DFT results

Formula & Space group & Case & Theory & Remark & Result & experiment \\
\hline
α-PbO2-type tin dioxide & - & (001)-plane biaxial strain: +2.4% & r²SCAN & - & lattice parameter a 4.846 Å; b-axis lattice constant 5.881 Å; c-axis lattice parameter 5.136 Å; density ρ 6.840 g/cm3; ⟨dNN⟩ 2.055 Å; smallest first-neighbour distance of oxygen 2.055 Å & SnO2 (Pbcn): a = 4.714, b = 5.727, c = 5.214 Å (powder, X-ray diffraction, on the paper's own axes); unstrained SnO2 (P42/mnm): density = 7 g/cm³ (288 to 298 K) \\
Mo2GeSi3 & C2 & - & r²SCAN & - & E_f -0.26 eV atom⁻¹ & - \\
Ta2InAl & I-4m2 & keeping the Zr2InAl lattice & HISS+SOC & - & near-Fermi-level density of states (DOS, window half-width ≈ 0.2 eV) 0.456 states/eV per atom; mean magnitude of the group velocity on the Fermi surface 3.364 10⁵ m/s & - \\
Cd3ZnSe4 & P3m1 & - & PBEsol & - & calculated bandgap 0.56 eV & - \\
MgLu3O & R-3m & on the lattice of MgGd3O & HISS & - & calculated bandgap 0.00 eV & - \\
Mg2Zn2S3Te & R3m & (0001)-plane biaxial strain: +1.5% & SevenNet-l3i5 (machine-learned potential) & - & lowest zone-center optical phonon frequency (negative if imaginary) 35.80 1/cm & - \\
SrCu2SiS4 & I-42m & - & SevenNet-0 (machine-learned potential) & - & Hill shear modulus 14.74 GPa; Hill Young's modulus EH 40.60 GPa; elastic stiffness coefficient c11 95.49 GPa; elastic stiffness coefficient c12 73.83 GPa; elastic stiffness coefficient c13 48.89 GPa; elastic stiffness coefficient c33 46.20 GPa & - \\
PbHfSe3 & P-1 & - & PBEsol & doubtful: the gap is so narrow that the bands may be crossed or inverted & calculated bandgap 0.04 eV & - \\
TaWMo2P4 & Fmm2 & - & r²SCAN+SOC & - & calculated bandgap 0.00 eV & - \\
CaMg2Bi2 & P-3m1 & -0.75% biaxial strain in the (0001) plane & HSE06 & - & calculated bandgap 1.18 eV & - \\
Hf2TiTe6 & P-3m1 & - & r²SCAN+D3(BJ) & - & lattice parameter a 3.909 Å; c-axis lattice parameter 20.03 Å; density ρ 7.332 g/cm3; ⟨dNN⟩ 2.842 Å; smallest first-neighbour distance of tellurium 2.789 Å; maximum first-shell bond length around tellurium 2.869 Å & - \\
WRh3 & P6_3/mmc & - & r²SCAN+rVV10 & - & near-Fermi-level density of states (DOS, window half-width ≈ 0.2 eV) 0.710 states/eV per atom & - \\
Cs2Au2Se3S & Amm2 & - & M11 & - & calculated bandgap 5.81 eV & - \\
TiSi3C4 & R3m & under 16 GPa & RS-DDH & - & calculated bandgap 1.87 eV & - \\
V2PdAuS4 & P-3m1 & - & TM & doubtful: it includes the strain energy of another functional's geometry & E_f -0.76 eV atom⁻¹ & - \\
V3Te & Pm-3m & - & RPA@r²SCAN & - & E_f -0.02 eV atom⁻¹ & - \\
W3Co & Pm-3n & - & LDA & - & near-Fermi-level density of states (DOS, window half-width ≈ 0.2 eV) 1.308 states/eV per atom; spin polarization P close to the Fermi level -17.26 %; maximum spin magnetic moment on a single atom 0.670 Bohr magnetons & - \\
NaErPoTe & R-3m & - & PBEsol & not the ground state & magnetic moment per atom 0.69 Bohr magnetons per atom & - \\
MgZr2Si & P4/mmm & - & PET-MAD-S 1.6 (machine-learned potential) & - & B0 91 GPa & - \\
molybdenum diphosphide & Cmc2_1 & (100)-plane biaxial strain: +2% & r²SCAN & - & mean atomic volume 15.2 Å³ per atom & - \\
WCu4Al & Cmmm & - & PBEsol & - & vL (polycrystal) 4.957 km/s; transverse wave speed cT in a polycrystalline solid 2.280 km/s; elastic Debye temperature θD 328.9 K & - \\
ZnGeS2 & P3m1 & on the lattice of ZnGeSe2 & HSE06 & - & calculated direct gap Eg,dir 2.375 eV & - \\
Ca2FeO3 & Immm & - & HSE06 & not the ground state & average Fe-site bond length (6 nearest neighbors) 2.255 Å & - \\
La3YO & Pm-3m & - & r²SCAN+SOC & - & mean atomic volume 28.0 Å³ per atom & - \\